Computed values

Rh₂FeSe₆ (C2/m) | GGA-PBEsol | formation energy: -0.44 eV per atom
Rb2SbSeCl5 (I4mm) | PET-OMAD-S+D3(BJ) (machine-learned potential) | formation energy: -1.28 eV per atom
TiVMo₂O₆ (R3) | r²SCAN (remark: doubtful: the run may have ended in a false, metastable or unconverged electronic or spin state) | density of states within about 0.2 eV of the Fermi level: 0.314 states/eV per atom | spin polarisation near the Fermi level: -28.68 % | largest spin moment on one atom: 1.643 μB
Mo₄VN₄ (I4/m) | GGA-PBEsol | formation energy: -0.54 eV per atom
Sc₄SnBiTe₂ (P2/m) | MACE-MPA-0 (machine-learned potential) | volume: 26.2 Å³ per atom
nickel(II) tungstate (P2/c), biaxially strained by -1% in the (010) plane | GGA-PBEsol | volume: 10.3 Å³ per atom; vs measured: unstrained NiWO4 (P2/c): volume 10.65 Å³/atom (diffraction)
HfZrV₂Se₈ (P2/m), under an applied pressure of 1 GPa | r2SCAN+D3(BJ) | lattice constant a: 6.166 Å | lattice constant b: 3.646 Å | lattice constant c: 11.83 Å | density: 6.266 g/cm³ | mean distance to the nearest neighbour: 2.567 Å
uranium digermanide (Cmmm), biaxially strained by +3% in the (100) plane | PET-OMat-S (machine-learned potential) | energy relative to the unstrained cell: 14.56 meV/atom | mean in-plane stress, positive in tension: 3.747 GPa
GdPt3Ge (P4mm), on the lattice of ScPt3Ge | GGA-PBEsol | magnetic moment: 1.40 μB per atom
BeSe (P63/mmc), at 4 GPa | HISS | calculated smallest direct gap: 3.799 eV | hole mass (harmonic mean over directions): 0.370 m_e; vs measured: BeSe (zincblende, F-43m) at ambient pressure: smallest direct gap 5.5 eV (direct gap at zone centre)
CdSc₂SiO₆ (R3), keeping the CdIn₂SiO₆ lattice | HSE06 | calculated smallest direct gap: 5.185 eV
scandium disilicate (Fd3̄m), keeping the Sc₂Ti₂O₇ lattice | r2SCAN0 | calculated smallest direct gap: 6.200 eV